[r2SCAN0] cubic NaClO3: V/N = 13.7 Å3/atom [lab value: volume = 14.18 Å³/atom (diffraction)]
[HSE06] cubic Ru2VSi in Fm-3m: V/N = 12.7 Å3/atom
[rVV10] scheelite-type BaMoO4 in I41/a: V/N = 16.9 Å3/atom [lab value: volume = 16.67 Å³/atom (298 K, diffraction)]
[revPBE+D3] orthorhombic Cs2CuCl4 in Pnma: V/N = 34.0 Å3/atom [lab value: volume = 32.88 Å³/atom (diffraction)]
[PBEsol] AgInTe2 in I-42d: V/N = 33.0 Å3/atom [lab value: volume = 33.02 Å³/atom (diffraction)]
[PBE] rock-salt LaN in Fm-3m: V/N = 18.7 Å3/atom [lab value: volume = 18.62 Å³/atom (diffraction)]
[r2SCAN] orthorhombic Ag2SO4 in Fddd: V/N = 13.7 Å3/atom [lab value: volume = 13.40 Å³/atom (diffraction)]
[r2SCANh] L12 TaRh3 in Pm-3m: V/N = 14.3 Å3/atom [lab value: volume = 14.38 Å³/atom (diffraction)]
[LAK] rhombohedral NaInO2 in R-3m: V/N = 12.5 Å3/atom
[revPBE+D3] frankdicksonite (BaF2): V/N = 20.4 Å3/atom [lab value: volume = 19.86 Å³/atom (diffraction)]
[r2SCAN+rVV10] chalcopyrite CdSiAs2 in I-42d: V/N = 23.7 Å3/atom
[revTPSS] delafossite CuGaO2 in R-3m: V/N = 11.1 Å3/atom [lab value: volume = 11.32 Å³/atom (diffraction)]
[BLYP] h-YInO3: V/N = 14.8 Å3/atom [lab value: volume = 13.86 Å³/atom (diffraction)]
[revPBE+D3] orthorhombic LuFeO3 in Pnma: V/N = 11.0 Å3/atom [lab value: volume = 10.94 Å³/atom (diffraction)]
[B3LYP] monoclinic Eu2W3O12 in C2/c: V/N = 14.6 Å3/atom [lab value: volume = 13.89 Å³/atom (diffraction)]
[MS2] Nb3Ir in Pm-3n: V/N = 16.8 Å3/atom [lab value: volume = 16.92 Å³/atom (diffraction)]
[BEEF-vdW] hexagonal PtPb in P63/mmc: V/N = 24.0 Å3/atom [lab value: volume = 21.49 Å³/atom (diffraction)]
[PBE+D3] blue vitriol (CuSO4·5H2O): V/N = 8.7 Å3/atom [lab value: volume = 8.55 Å³/atom (295 K, diffraction)]
[B3LYP] orthorhombic SiS2 (remark: it relaxed far from the starting structure): V/N = 75.8 Å3/atom [lab value: volume = 24.65 Å³/atom (diffraction)]
[LDA] monoclinic Pb5S2I6 in C2/m: V/N = 33.3 Å3/atom [lab value: volume = 35.26 Å³/atom (diffraction)]
[revTPSS] tetragonal CuInTe2 in I-42d: V/N = 30.0 Å3/atom [lab value: volume = 29.33 Å³/atom (diffraction)]
[revPBE+D3] tetragonal Sr3Cu2Sc2O5S2 in I4/mmm: V/N = 15.0 Å3/atom [lab value: volume = 15.42 Å³/atom (diffraction)]
[vdW-DF2] B1 CsF: V/N = 28.8 Å3/atom [lab value: volume = 27.11 Å³/atom (diffraction)]
[revPBE] Heusler Pd2ZrAl in Fm-3m: V/N = 17.1 Å3/atom